monoclinic MgCe2Rb2Se6 (C2/m, monoclinic)
functional: r²SCAN+rVV10
volume: 32.4 Å³ per atom

KB3SeO7 (P21/c)
functional: DFT (r2SCAN)
volume: 14.7 Å³ per atom

tetragonal GaZn4Au3Y2 (P-4m2, tetragonal)
functional: DFT (r2SCAN)
volume: 18.9 Å³ per atom

Ti6FeCo (Amm2)
functional: DFT (r2SCAN)
volume: 15.5 Å³ per atom

trigonal SnInSe (P-3m1, trigonal)
functional: r²SCAN+rVV10
volume: 31.5 Å³ per atom

Ge13Si18P (Pm)
functional: DFT (r2SCAN)
volume: 21.0 Å³ per atom

triclinic C16H12Cl2CoN8 (P-1, triclinic)
functional: r²SCAN+rVV10
volume: 11.0 Å³ per atom
measured: volume = 11.70 Å³/atom (295 K, diffraction)

AlW2MoO8 (P2/c)
functional: r²SCAN+U
volume: 10.8 Å³ per atom

trigonal Al2C (P-3m1, trigonal)
functional: DFT (r2SCAN)
volume: 12.2 Å³ per atom

tetragonal AmBi2O4At (P4/mmm, tetragonal)
functional: DFT (r2SCAN)
volume: 19.6 Å³ per atom

YHf2Rh3 (P4/mmm)
functional: DFT (r2SCAN)
volume: 18.3 Å³ per atom

orthorhombic HfBa2OS3 (Immm, orthorhombic)
functional: DFT (r2SCAN)
volume: 24.2 Å³ per atom

Al3W4Y2C3 i-MAX phase
functional: DFT (r2SCAN)
volume: 15.0 Å³ per atom

orthorhombic Fe2CrC (Pnma, orthorhombic)
functional: DFT (r2SCAN)
volume: 9.8 Å³ per atom

orthorhombic Sr4N2F5 (Immm, orthorhombic)
functional: DFT (r2SCAN)
volume: 17.4 Å³ per atom

C7H10ClN (Pca21)
functional: r²SCAN+rVV10
volume: 9.2 Å³ per atom